{"compound": "Si3C2Ge", "space_group": "I-4m2", "system": "(100) surface, 6.6 Å film", "method": "DFT-PBE", "work function [eV]": 4.40}
{"compound": "TiMo", "system": "(010) film, about 12 Å thick ({110} on the underlying cubic axes), with Ta for the outermost Ti", "method": "optB88-vdW", "work function [eV]": 4.49}
{"compound": "Ag3Al4(11-20)", "space_group": "R3m, #160", "system": "7.3 Å thick film", "method": "DFT-PBEsol", "work function [eV]": 4.24}
{"compound": "VN", "space_group": "F-43m", "system": "(110) surface, 13.8 Å film", "method": "DFT-PBE", "work function [eV]": 4.63, "expt.": "VN (Fm-3m): work function 2.75 eV (thermionic emission)"}
{"compound": "FeTeSe", "space_group": "Pmn21", "system": "(100) surface, 5.6 Å film", "method": "DFT-PBEsol", "remark": "doubtful", "work function [eV]": 4.82}
{"compound": "bcc In(111)", "system": "5.5 Å thick film", "method": "r2SCAN+SOC", "work function [eV]": 4.20, "expt.": "In (phase not stated): work function 4.12 eV (polycrystal or average over low-index faces)"}
{"compound": "Fe2SiP(010)", "space_group": "Pmc21, #26", "system": "11.8 Å thick film", "method": "DFT-PBEsol", "remark": "doubtful", "work function [eV]": 4.38}
{"compound": "Fe2CoNi", "space_group": "P4/mmm", "system": "(110) surface, 4.1 Å film", "method": "DFT-PBE", "work function [eV]": 4.74}
{"compound": "ZrSeTe", "space_group": "P3m1, #156", "system": "2D sheet, 2 layers thick", "method": "vdW-DF-C09", "remark": "doubtful", "work function [eV]": 4.96}
{"compound": "ordered Hf0.5Ti0.5N(110)", "space_group": "P4/mmm, #123", "system": "8.8 Å thick film", "method": "DFT-PBEsol", "work function [eV]": 2.39}
{"compound": "InSbSTe2", "space_group": "R3m, #160", "system": "2D sheet, 2 layers thick", "method": "r2SCAN+rVV10", "remark": "doubtful", "work function [eV]": 5.74}
{"compound": "ReTe2(110)", "space_group": "Pa-3, #205", "system": "6.9 Å thick film", "method": "DFT-PBEsol", "work function [eV]": 4.56}
{"compound": "HfO2", "system": "film, in (100) orientation,, ~7 Å thick, outermost O replaced by Se", "method": "DFT-r2SCAN", "remark": "doubtful", "work function [eV]": 3.91}
{"compound": "PdTa2S4Se2", "system": "2D sheet", "method": "DFT-PBEsol", "remark": "doubtful", "work function [eV]": 5.38}
{"compound": "Pt3S2Se4(010)", "space_group": "C2/m, #12", "system": "3.7 Å thick film", "method": "DFT-PBEsol", "work function [eV]": 5.04}
{"compound": "2H-TaS2", "system": "2D sheet, 3 layers thick", "method": "DFT (LDA)", "work function [eV]": 6.22, "expt.": "TaS2 (P63/mmc): work function 5.6 eV"}
{"compound": "CrMoCN(11-20)", "space_group": "P3m1, #156", "system": "7.0 Å thick film", "method": "DFT-PBE", "remark": "doubtful", "work function [eV]": 4.18}
{"compound": "AuAg3", "system": "film, in (0001) orientation,, ~9 Å thick, outermost Ag replaced by Pt", "method": "DFT-PBE", "work function [eV]": 5.46}
{"compound": "B20 AuBe(001)", "system": "4.7 Å thick film", "method": "DFT-PBE", "work function [eV]": 4.87}
{"compound": "GaBP2(11-20)", "space_group": "R3m, #160", "system": "5.2 Å thick film", "method": "DFT (LDA)", "work function [eV]": 5.29}
{"compound": "LaBi2", "space_group": "Cmce", "system": "(110) surface, 6.9 Å film", "method": "DFT-r2SCAN", "work function [eV]": 3.70}
{"compound": "Fe4Co(110)", "space_group": "I4/m, #87", "system": "8.9 Å thick film", "method": "DFT-PBEsol", "work function [eV]": 4.15}
{"compound": "ZrCuSiAs(100)", "space_group": "P4/nmm, #129", "system": "7.3 Å thick film", "method": "optB86b-vdW", "work function [eV]": 4.71}
{"compound": "RuAl2(10-10)", "space_group": "P-3m1, #164", "system": "19.8 Å thick film", "method": "DFT-r2SCAN", "work function [eV]": 4.32}
{"compound": "hcp La(10-10)", "space_group": "P63/mmc, #194", "system": "9.5 Å thick film", "method": "DFT-PBEsol", "work function [eV]": 3.12, "expt.": "La (phase not stated): work function 3.3 eV (thermionic)"}
{"compound": "In2CO(11-20)", "space_group": "P3m1, #156", "system": "5.6 Å thick film", "method": "DFT-PBEsol", "remark": "doubtful", "work function [eV]": 4.73}
{"compound": "GeCr2SiSe6", "system": "neutral Ge-on-Cr antisite in a sheet, 30-atom cell", "method": "DFT-PBE", "work function [eV]": 4.97}
{"compound": "Nb5VN3", "space_group": "Cm", "system": "(010) surface, 4.6 Å film", "method": "DFT-PBE", "work function [eV]": 3.46}
{"compound": "Sn3Bi2(0001)", "space_group": "P-3m1, #164", "system": "7.0 Å thick film", "method": "r2SCAN+SOC", "work function [eV]": 3.86}
{"compound": "SnO", "system": "Sb incorporated on the Sn sublattice (Sb_Sn) in a sheet, x_Sb = 25%", "method": "PBE+D3+SOC", "work function [eV]": 2.77}
{"compound": "Fe3PtPd2(110)", "space_group": "P4/mmm, #123", "system": "7.7 Å thick film", "method": "DFT-PBE", "work function [eV]": 4.65}
{"compound": "ordered Ta0.25Nb0.75(110)", "space_group": "Fm-3m, #225", "system": "11.6 Å thick film", "method": "DFT-PBE", "work function [eV]": 4.74}